mBJ run on Cd3HgSe4 (P-43m) finished: calculated smallest direct gap = 1.406 eV
PBEsol run on As₂Ga₄NP (R3m), on the lattice of Al4NPAs2 finished: density of states within about 0.2 eV of the Fermi level = 0.074 states/eV per atom
PBE run on Ag₃AuBi₃Sb (Pmm2) finished: calculated band gap = 0.00 eV
PBEsol run on MnP-type platinum silicide, +0.5% uniaxial strain along [100] finished: lattice constant a = 5.613 Å, lattice constant b = 3.601 Å, lattice constant c = 5.906 Å, density = 12.42 g/cm³, mean distance to the nearest neighbour = 2.425 Å, shortest distance from Si to its first shell of neighbours = 2.425 Å [lab value: PtSi (Pnma): a = 5.595, b = 3.603, c = 5.932 Å (diffraction, on the paper's own axes); unstrained PtSi (MnP type, Pnma): density 12.394 g/cm³ (X-ray density)]
HSE06 run on Hf₂O₈TiZr (I-4), -1.2% biaxial strain in the (100) plane finished: calculated band gap = 5.12 eV
rigid-ion Morse (force field) run on GeO₆Ti₂ (C222) finished: volume = 18.5 Å³ per atom
PBE run on C₂TaZr (P4/mmm), +6.75% shear strain between [001] and [110] finished: lowest optical phonon at the zone centre (negative if imaginary) = 175.7 cm⁻¹
PBEsol run on cubic perovskite lead titanate finished: volume = 12.1 Å³ per atom [lab value: PbTiO3 (P4mm): volume 12.63 Å³/atom (diffraction)]
WC run on 4H-zinc sulfide, +4.5% shear strain between [11-20] and [1-100] finished: calculated smallest direct gap = 1.981 eV [lab value: unstrained ZnS (4H, P63mc): band gap 3.85 eV]
B3LYP run on Al₃As₂Sb (I-4m2), +2% biaxial strain in the (001) plane, other dimensions held finished: calculated smallest direct gap = 2.220 eV
rSCAN run on Li₃Nb₂O₉Ta (Cm) finished: hole mass (harmonic mean over directions) = 1.628 m_e
PBEsol run on F₁₂HgPt₂Zn (P-1) finished: formation energy = -1.66 eV per atom
PBE+D3(BJ) run on MoNbSe₈W₂ (P-6m2), -1.5% biaxial strain in the (0001) plane finished: lattice constant a = 3.264 Å, lattice constant c = 25.54 Å, density = 8.372 g/cm³, mean distance to the nearest neighbour = 2.539 Å, shortest distance from Se to its first shell of neighbours = 2.525 Å, longest distance from Se to its first shell of neighbours = 2.566 Å
LDA run on Na₂NbO₆Ta (P4/mmm), +2.4% uniaxial strain along [110] finished: lattice constant a = 3.937 Å, lattice constant c = 7.818 Å, density = 5.703 g/cm³, mean distance to the nearest neighbour = 2.115 Å, shortest distance from O to its first shell of neighbours = 1.953 Å, longest distance from O to its first shell of neighbours = 1.968 Å
HSE06 run on HfN₂Ru (P4/mmm) (remark: doubtful: the k-mesh, or the interpolation on it, may be too coarse) finished: largest spin moment on one atom = 0.323 μB
PBEsol run on MoW (Imma), -2.4% uniaxial strain along [010] finished: volume = 15.4 Å³ per atom
PET-OMat-S (machine-learned potential) run on CuGaSSe (Cc), +0.75% biaxial strain in the (001) plane finished: lowest optical phonon at the zone centre (negative if imaginary) = 66.96 cm⁻¹
PET-MAD-S 1.6 (machine-learned potential) run on TlAlAs2 (P4/mmm), at 1.5 GPa finished: volume = 21.8 Å³ per atom
LDA run on AsBrMo (R3m), at 1 GPa finished: calculated smallest direct gap = 0.787 eV
PET-OMat-S (machine-learned potential) run on Ag₃Pd₃Sn₂ (Pmm2) finished: formation energy = -0.25 eV per atom
PW91 run on AlInSeTe2, sheet, on the lattice of SbInSeTe2 (remark: doubtful) finished: work function = 5.38 eV
PBEsol run on rutile-type ruthenium dioxide finished: density = 7.160 g/cm³, mean distance to the nearest neighbour = 1.933 Å, lattice constant a = 4.466 Å, lattice constant c = 3.094 Å, mean distance from the Ru site to its 6 nearest neighbours = 1.960 Å [lab value: density 6.97 g/cm³ (tetragonal, relative density), a = 4.492, c = 3.107 Å (diffraction)]
PBE run on titanium dioxide (TiO₂) (P3₂21) (remark: without LO-TO splitting) finished: highest zone-center phonon frequency = 955 cm⁻¹ [lab value: TiO2 (rutile, P42/mnm): highest zone-centre phonon 826 cm⁻¹ (Raman-active B2g mode)]
PBEsol run on MgO₂Zn (C2), +1.5% uniaxial strain along [010] finished: energy relative to the unstrained cell = 0.486 meV/atom, uniaxial stress, positive in tension = 0.872 GPa
PBEsol run on GeSb₂SeTe₃, sheet, -1% uniaxial strain along a shortest lattice vector (remark: doubtful) finished: ionization potential = 5.80 eV
HSE06 run on GeSi₄Sn (P3m1) (remark: doubtful: the step to a band edge, which was taken from another method's bands, may not hold here) finished: calculated smallest direct gap = 0.854 eV
LDA run on CuNbO₃ (R-3c) finished: calculated band gap = 0.37 eV [lab value: CuNbO3 (C2/m): band gap 2.0 eV (approximate value)]
PBEsol run on C₂NbSi₂Sn (P3m1) finished: volume = 14.7 Å³ per atom
PBE run on O₅TiW (Amm2), +1.5% biaxial strain in the (100) plane, other dimensions held finished: density of states within about 0.2 eV of the Fermi level = 0.071 states/eV per atom, energy relative to the unstrained cell = 7.830 meV/atom, mean in-plane stress, positive in tension = 6.478 GPa
PET-OMat-S (machine-learned potential) run on InAlN2 (P3m1), -1% biaxial strain in the (0001) plane (remark: without LO-TO splitting) finished: highest zone-center phonon frequency = 703 cm⁻¹
PBEsol run on GaB4P5 (Cm), +2.4% biaxial strain in the (001) plane, other dimensions held finished: hole mass (harmonic mean over directions) = 0.313 m_e, energy relative to the unstrained cell = 15.99 meV/atom, mean in-plane stress, positive in tension = 7.931 GPa
LDA run on NbPdSe₆Ta, sheet finished: density of states within about 0.2 eV of the Fermi level = 0.189 states/eV per atom